Benchmark for NbPt3 (P21/m)

Volume
- calculated, PET-MAD (a learned potential that was trained on r2SCAN), at its own relaxed structure and not DFT's: 15.65 Å³/atom
- calculated, revPBE: 16.11 Å³/atom
- calculated, PBE: 15.93 Å³/atom
- calculated, PBE0: 15.48 Å³/atom
- calculated, HSE06+D3: 14.87 Å³/atom
- calculated, optB86b-vdW: 15.68 Å³/atom
- calculated, LAK: 16.24 Å³/atom
- calculated, r2SCAN-L: 15.96 Å³/atom
- calculated, LDA: 15.11 Å³/atom
- calculated, r2SCAN+D3: 15.43 Å³/atom
- calculated, BLYP: 16.8 Å³/atom
- calculated, r²SCAN: 15.65 Å³/atom
- calculated, PBEsol: 15.36 Å³/atom
- calculated, HSE06: 15.45 Å³/atom
- experiment: 15.35 Å³/atom (diffraction)